AgNO2 [Imm2, No. 44], +2.4% uniaxial strain along [100] by rVV10 -> computed bandgap 1.28 eV
barium titanium oxide BaTiO3 [Pm-3m, No. 221], on the lattice of PbTiO3 by DFT-PBEsol -> computed bandgap 1.87 eV [expt.: unstrained BaTiO3 (Pm-3m): band gap = 3.41 eV (thermal gap from high-temperature equilibrium conductivity (above 600 C), conductivity minimum vs PO2)]
magnesium oxide MgO by rigid-ion Morse (force field) -> Hill-averaged shear modulus G_H 101.0 GPa, Hill-averaged Young's modulus 252.5 GPa, single-crystal elastic constant C11 295.3 GPa, single-crystal elastic constant C12 105.1 GPa, single-crystal elastic constant C44 105.1 GPa, isotropic Poisson ratio (VRH) 0.250 [expt.: shear modulus = 129 GPa, Young's modulus = 320 GPa (cubic), C11 = 286 GPa (single crystal, 293 K, ultrasonic), C12 = 95 GPa (periclase, single crystal), C44 = 155 GPa (rocksalt (cubic periclase), single crystal, 300 K, Brillouin light scattering), Poisson's ratio = 0.18 (rock salt, 293 K)]
Cs2SeBr3I3 [R3m, No. 160] by SevenNet-l3i5 (machine-learned potential) -> average volume per atom 43.6 Å^3/atom
Cd6S4SeTe [P3m1, No. 156] by HSE06+D3(BJ)-ATM -> computed bandgap 0.54 eV
Sc4InAl2GaN8 [P2/m, No. 10], +2% uniaxial strain along [010] by r2SCAN+rVV10 -> effective mass of electrons 0.34 m₀
CdSiO3 [C2/m, No. 12] by DFT (r2SCAN) -> density 5.837 g cm⁻³, mean nearest-neighbour (NN) spacing 1.808 Å, unit-cell parameter a 11.61 Å, unit-cell parameter b 2.871 Å, unit-cell edge length c 6.711 Å, β (conventional cell) 106.5 ° [expt.: CdSiO3 (P21/c): density = 5.1 g/cm³]
yttrium gallium aluminum nitride YGaAlN3 [Cm, No. 8] by mBJ -> m_h* (harmonic average over directions) 1.317 m₀